HSE06, on the structure from r²SCAN+U, of the electrons alone, at long wavelengths gives AlCrV$_{2}$O$_{8}$ (space group P-1) a RI of 2.233 and a birefringence Δn of 0.167.
r²SCANh, of the electrons alone, at long wavelengths predicts that RbHf$_{6}$(CN$_{2}$)$_{2}$F$_{21}$ (space group C2/m) has a RI of 1.552 and a birefringence Δn of 0.286.
HSE06, on the structure from r²SCAN+U, of the electrons alone, at long wavelengths gives FeAlV$_{2}$O$_{8}$ (space group P-1) a RI of 2.219 and a birefringence Δn of 0.205.
r²SCAN, of the electrons alone, at long wavelengths predicts that LiLa2SbS5 (space group Pnma) has a RI of 2.951 and a birefringence Δn of 0.222.
HSE06, of the electrons alone, at long wavelengths predicts that TiWO$_{5}$ (space group P-1) has a RI of 2.310 and a birefringence Δn of 0.199.
r²SCAN, of the electrons alone, at long wavelengths predicts that SrMgZnN$_{2}$ (space group P3m1) has a RI of 2.514 and a birefringence Δn of 0.036.
r²SCAN0, of the electrons alone, at long wavelengths gives RbYHf2O6 (space group C2/m) a RI of 1.768 and a birefringence Δn of 0.167.
HSE06, on the structure from r²SCAN+U, of the electrons alone, at long wavelengths predicts that perovskite CdVO$_{3}$ has a RI of 2.526 and a birefringence Δn of 0.149.
HSE06, of the electrons alone, at long wavelengths predicts that Gd$_{2}$W$_{2}$MoO$_{12}$ (space group P2$_{1}$2$_{1}$2$_{1}$) has a RI of 1.583 and a birefringence Δn of 0.000.
PBEsol+U, of the electrons alone, at long wavelengths gives Rb$_{2}$Ba$_{2}$FeNb$_{3}$O$_{12}$ (space group R3m) a RI of 2.496 and a birefringence Δn of 0.006.
r²SCANh, of the electrons alone, at long wavelengths gives NaBiNb4O4F16 (space group C2) a RI of 1.615 and a birefringence Δn of 0.196.
HSE06, on the structure from r²SCAN+U, of the electrons alone, at long wavelengths predicts that copper(II) metaborate (CuB₂O₄) (space group I-42d) has a RI of 1.774 and a birefringence Δn of 0.024. In experiments on CuB2O4 (I-42d), the refractive index is 1.75 (at 589 nm) and the size of the birefringence is 0.0031 (at 800 nm, 293 K, static birefringence at the 1.55 eV probe energy).
PBEsol, of the electrons alone, at long wavelengths gives TlInS$_{2}$-II a RI of 3.305 and a birefringence Δn of 0.546. As measured, TlInS2 (C2/c) has a refractive index of 2.56 (in the basal plane, 300 K, Wemple-DiDomenico fit to the index from reflection and transmission).
r²SCANh, of the electrons alone, at long wavelengths gives MgWO4 (space group P-1) a RI of 1.892 and a birefringence Δn of 0.215. Measurements on MgWO4 (P2/c) find a refractive index of 1.988 (at 633 nm, least principal value, prism coupler).
HSE06, on the structure from r²SCAN, of the electrons alone, at long wavelengths predicts that Gd2Hf4O11 (space group Cm) has a RI of 2.049 and a birefringence Δn of 0.022.
r²SCANh, of the electrons alone, at long wavelengths predicts that Sc$_{2}$WO$_{6}$ (space group P2/c) has a RI of 2.203 and a birefringence Δn of 0.103.
PBEsol+U, of the electrons alone, at long wavelengths gives Rb$_{6}$Mn$_{2}$ZrO$_{2}$F$_{10}$ (space group I4/mmm) a RI of 1.609 and a birefringence Δn of 0.103.
r²SCANh, of the electrons alone, at long wavelengths predicts that Ca2RhVO6 (space group P21/c) has a RI of 2.927 and a birefringence Δn of 0.062.
HSE06, on the structure from r²SCAN+U, of the electrons alone, at long wavelengths predicts that VSbO$_{3}$ (space group Pnma) has a RI of 2.521 and a birefringence Δn of 0.066.
HSE06, on the structure from r²SCAN, of the electrons alone, at long wavelengths predicts that Gd$_{5}$Sc$_{3}$O$_{12}$ (space group P2$_{1}$/c) has a RI of 2.043 and a birefringence Δn of 0.058.
HSE06, on the structure from r²SCAN, of the electrons alone, at long wavelengths gives Ca2Ru2O7 (space group Ima2) a RI of 2.728 and a birefringence Δn of 0.228.
HSE06, on the structure from r²SCAN, of the electrons alone, at long wavelengths predicts that YTiRuO$_{6}$ (space group P2$_{1}$/c) has a RI of 2.553 and a birefringence Δn of 0.274.
HSE06, on the structure from r²SCAN+U, of the electrons alone, at long wavelengths predicts that Cu$_{3}$Nb$_{2}$O$_{8}$ (space group P-1) has a RI of 2.182 and a birefringence Δn of 0.245.
r²SCAN, of the electrons alone, at long wavelengths predicts that Na3Sm5Rh5Ta3O24 (space group P21/m) has a RI of 2.635 and a birefringence Δn of 0.046.